First-principles data

crystal	space group	case	experimental value	functional	remark	result
CrAlH6	No. 148	-	-	HSE	-	calculated band gap 2.73 eV
CaScZn4	No. 47	(001) in-plane biaxial strain of -1%	-	r2SCAN+D3(BJ)	-	V/N 18.1 Å³ per atom
Au2HgGeTe4	No. 121	-	-	PET-MAD-S 1.6 (machine-learned potential)	without LO-TO splitting	highest Γ-point phonon frequency 201 cm-1
Al6P2As3Sb	No. 156	-	-	r²SCAN	without LO-TO splitting	highest Γ-point phonon frequency 449 cm-1
Cs2KRbPt2C4	No. 8	(010) in-plane biaxial strain of -1%	-	PET-OMat-S (machine-learned potential)	without LO-TO splitting	highest Γ-point phonon frequency 1831 cm-1
GaSbSeTe2	No. 8	-	-	DFT-LDA	-	calculated band gap 0.00 eV
beta-cristobalite SiO2	No. 122	-	SiO2 (P3121): volume = 12.62 Å³/atom (diffraction)	WC	-	V/N 15.3 Å³ per atom
MoIr3	No. 221	-	-	r²SCAN	-	D_calc 19.37 g/cc; ⟨dNN⟩ 2.732 Å; unit-cell parameter a 3.863 Å; mean distance between the molybdenum site and the 12 closest atoms 2.732 Å
PtBiTe	No. 31	+2.4% uniaxial strain parallel to [001]	-	GGA-PBEsol	without LO-TO splitting	highest Γ-point phonon frequency 158 cm-1
Ti3Os	No. 71	-	-	AM05	-	density of states N(E) averaged over approximately EF ± 0.2 eV 1.119 states/eV per atom; Fermi velocity averaged over the Fermi surface 2.625 10⁵ m/s
YAu2Si2	I4/mmm	+2.25% shear strain between [110] and [001]	-	GGA-PBEsol	-	min. optical phonon freq. at Γ (imag. as negative) 52.41 cm-1
WVSe3Te	No. 156	keeping the WMoSe3Te lattice	-	HSE06+D3(BJ)	-	net spin moment 0.18 Bohr magnetons per atom
RuPd2NiGe2	No. 115	+1% uniaxial strain parallel to [001]	-	HSE	-	min. optical phonon freq. at Γ (imag. as negative) 82.01 cm-1
Hg2Zn2STe3	Pm	-	-	Stillinger-Weber (force field)	-	K0 56 GPa
LaRu2Ge2N	Fmmm	-	-	vdW-DF2	-	density of states N(E) averaged over approximately EF ± 0.4 eV 0.547 states/eV per atom
KSnAlF6	No. 1	-	-	r²SCAN	-	G_VRH 15.13 GPa; isotropic Young's modulus in the Voigt–Reuss–Hill (VRH) scheme 38.09 GPa; Poisson's ratio (Voigt–Reuss–Hill average) 0.258; speed of sound (longitudinal, polycrystalline) 3.473 km s⁻¹; polycrystalline transverse sound velocity 1.983 km s⁻¹; Debye temperature ΘD from the average sound velocity 270.1 K